DFT results

Q: What does rev-vdW-DF2 give for chlorine trifluoride (ClF3) in Cmc21?
A: The mean atomic volume is 14.6 Å^3/atom.
In experiments on ClF3 (P21/c), the volume is 16.09 Å³/atom (diffraction).

Task: estimate the PBE+D3(BJ) result for Td-tungsten telluride.
Answer: mean atomic volume 24.8 Å^3/atom

Task: estimate the DFT-PBEsol result for sphalerite zinc telluride.
Answer: mean atomic volume 27.9 Å^3/atom
In experiments on it, the volume is 28.22 Å³/atom (diffraction).

Q: What does DFT-PBEsol give for brizziite (sodium antimonate)?
A: The mean atomic volume is 13.2 Å^3/atom.
In the lab, it shows a volume of 12.92 Å³/atom (diffraction).

Task: estimate the PBE+D3(BJ) result for bismuth tribromide (BiBr3) in P-31m.
Answer: mean atomic volume 35.4 Å^3/atom
In the lab, BiBr3 (C2/m) shows a volume of 36.37 Å³/atom (diffraction).

Task: estimate the DFT-PBE result for molybdenum mononitride (MoN) in P63/mmc.
Answer: mean atomic volume 10.1 Å^3/atom
Experimentally, MoN (P63mc) has a volume of 10.01 Å³/atom (diffraction).

Task: estimate the Stillinger-Weber (force field) result for Hg2SeTe in P3m1.
Answer: mean atomic volume 30.8 Å^3/atom

Q: What does MACE-MPA-0 (machine-learned potential) give for hafnium titanium vanadium oxide (HfTiV2O8) in Pm?
A: The mean atomic volume is 17.9 Å^3/atom.

Task: estimate the DFT-PBEsol result for Sc8AlInN10 in P4/m.
Answer: mean atomic volume 11.1 Å^3/atom

Q: What does PET-OMat-S (machine-learned potential) give for tin arsenide (Sn4As3) in R-3m?
A: The mean atomic volume is 26.3 Å^3/atom.
Experiment gives it a volume of 24.76 Å³/atom (diffraction).

Q: What does PET-MAD-S 1.6 (machine-learned potential) give for CsScBrCl2 in P4/mmm?
A: The mean atomic volume is 28.7 Å^3/atom.

Task: estimate the PBE+D3(BJ) result for GaAlO3 in R3c.
Answer: mean atomic volume 9.3 Å^3/atom

Q: What does DFT (LDA) give for Hf2N2ClBr in R3m?
A: The mean atomic volume is 16.7 Å^3/atom.

Task: estimate the DFT-PBEsol result for Cu3Ru intermetallic in Pm-3m.
Answer: mean atomic volume 12.0 Å^3/atom

Task: estimate the DFT-PBEsol result for Cr in Im-3m.
Answer: mean atomic volume 11.1 Å^3/atom
Experiment gives it a volume of 11.99 Å³/atom (diffraction).

Q: What does DFT-PBE give for Ba2PbZr2TiO9 in P3m1?
A: The mean atomic volume is 14.3 Å^3/atom.

Q: What does DFT-PBE give for diamond-cubic germanium?
A: The mean atomic volume is 24.0 Å^3/atom.
As measured, it has a volume of 22.63 Å³/atom (diffraction).

Task: estimate the PET-OMAD-S (machine-learned potential) result for Ga4AsP3 in P-43m.
Answer: mean atomic volume 20.7 Å^3/atom

Q: What does MACE-MPA-0 (machine-learned potential) give for SrPbSiGeO6 in Pmmm?
A: The mean atomic volume is 11.1 Å^3/atom.

Q: What does MACE-MPA-0 (machine-learned potential) give for MnVP2 in Pmn21?
A: The mean atomic volume is 12.7 Å^3/atom.

Task: estimate the PET-OMAD-S (machine-learned potential) result for hafnium titanium carbide (HfTiC2) in P3m1.
Answer: mean atomic volume 13.4 Å^3/atom

Task: estimate the DFT-r2SCAN result for rock-salt CaSe in Fm-3m.
Answer: mean atomic volume 26.2 Å^3/atom

Q: What does MACE-MPA-0 (machine-learned potential) give for Zn5S2Se2Te in Imm2?
A: The mean atomic volume is 23.4 Å^3/atom.

Task: estimate the PET-OMat-S (machine-learned potential) result for rock-salt barium selenide in Fm-3m.
Answer: mean atomic volume 37.4 Å^3/atom
Experimentally, BaSe (Fm-3m) has a volume of 35.94 Å³/atom (diffraction).

Q: What does MACE-MPA-0 (machine-learned potential) give for HfTiSiGe in Pm?
A: The mean atomic volume is 16.6 Å^3/atom.

Task: estimate the r2SCAN+D3(BJ) result for Nb2As3P in Cm.
Answer: mean atomic volume 17.4 Å^3/atom

Q: What does MACE-MPA-0 (machine-learned potential) give for palladium platinum germanide (PdPtGe2) in Pmc21?
A: The mean atomic volume is 16.6 Å^3/atom.

Task: estimate the vdW-DF-C09 result for CaSn3Se2S2 in P4/mmm.
Answer: mean atomic volume 25.6 Å^3/atom

Task: estimate the MACE-MPA-0 (machine-learned potential) result for hafnium zirconium sulfide (HfZr2S3) in R32.
Answer: mean atomic volume 17.5 Å^3/atom

Q: What does SevenNet-0 (machine-learned potential) give for Be2AlNi3 in P-3m1?
A: The mean atomic volume is 10.0 Å^3/atom.

Q: What does DFT-PBEsol give for wurtzite HgTe in P63mc?
A: The mean atomic volume is 34.5 Å^3/atom.
As measured, HgTe (F-43m) has a volume of 34.01 Å³/atom (diffraction).

Q: What does MACE-MPA-0+D3(BJ) (machine-learned potential) give for Na2LiN3C3O3 in Cm?
A: The mean atomic volume is 13.5 Å^3/atom.